DFT results

With DFT (r2SCAN), we obtain for Zr₂Se₃S (R-3m, No. 166) an enthalpy of formation of -1.62 eV/atom.

With DFT (r2SCAN), we obtain for NaIrS2 (P63/mmc) a high-frequency dielectric constant of 8.48.

Calculations on CrSrTe₂ (Cmcm, No. 63) with r2SCAN+rVV10 yield an effective mass of electrons of 0.61 m₀.

With hybrid DFT (HSE06), we obtain for PaLaO₄ (R-3m, No. 166) a calculated VBM–CBM gap of 4.98 eV.

Calculations on NbRbB₂O₆ (Cm, No. 8) with DFT (r2SCAN) yield a magnetic moment per atom of 0.00 Bohr magnetons per atom.

With DFT (r2SCAN), we obtain for VZnKO₄ (I-4, No. 82) (remark: without LO-TO splitting) a top zone-centre optical mode of 900 cm^-1.

Calculations on Sc₃As₂S (Immm, No. 71) with DFT (r2SCAN) yield a mean atomic volume of 19.6 Å^3/atom.

Calculations on NaBaOsH7 (C2221) with r2SCAN, of the electrons alone, at long wavelengths yield a refractive index (RI) of 1.832 and a n_max − n_min of 0.020.

With DFT (r2SCAN), we obtain for Pb2ScTaO6 (R3) a magnetic moment per atom of 0.00 Bohr magnetons per atom.

With DD-RSH-CAM with spin-orbit coupling, we obtain for TaCsO₂F₂ (P-62m, No. 189) a calculated VBM–CBM gap of 7.01 eV.

Experimentally, TiPbO3 (P4mm) has a volume of 12.62 Å³/atom (298 K, diffraction). Calculations on macedonite (TiPbO₃) with hybrid DFT (HSE06) yield a mean atomic volume of 13.6 Å^3/atom.

With DFT (r2SCAN), we obtain for Tl₃AuBa (I4mm, No. 107) a mean atomic volume of 30.4 Å^3/atom.